Computed values

Experimentally, CePt (Cmcm) has a formation enthalpy of -207.6 kJ/mol, or -1.076 eV/atom (298 K, high temperature calorimetry). When CePt (Cmcm, No. 63) is calculated with PBE, the formation energy is -1.07 eV/atom.
When ZrRh3 (Pm-3m) is measured, the Debye temperature is 436 K (calorimetric). We ran rVV10 on L12 ZrRh3 (Pm-3m, No. 221) and found that its longitudinal speed of sound is 5.77 km/s, its transverse speed of sound is 3.21 km/s and its Debye temperature is 420 K.
When CaB6 (Pm-3m) is measured, the bulk modulus is 170 GPa (powder, synchrotron XRD in a diamond anvil cell at room temperature). We ran r²SCAN+D4 on CaB6 (Pm-3m, No. 221) and found that its bulk modulus is 157 GPa.
When 2H-SnS2 (P-3m1, No. 164) is calculated with r²SCAN+D4, the isotropic shear modulus is 21.6 GPa, the isotropic Young's modulus is 53.5 GPa, the isotropic Poisson's ratio is 0.236, the elastic constant C11 is 134 GPa, the elastic constant C12 is 35.0 GPa and the elastic constant C13 is 9.8 GPa.
In experiments on LiZnN (F-43m), the band gap is 1.98 eV (photoacoustic spectroscopy). We ran r²SCAN0 on half-Heusler LiZnN (r²SCAN-relaxed geometry) and found that its calculated least direct gap is 2.83 eV.
We ran PBEsol-1/2 on Ba5Ta4O15 (P-3m1) (on the r2SCAN structure) and found that its calculated least direct gap is 4.64 eV.
When K2SiO3 (P21/c) is measured, the volume is 16.80 Å³/atom (diffraction). When K2SiO3 (P2_1/c, No. 14) is calculated with r²SCAN+D4, the volume is 16.5 Å³/atom.
We ran BLYP on LiSrAl3N4 (P-1, No. 2) and found that its volume is 12.0 Å³/atom.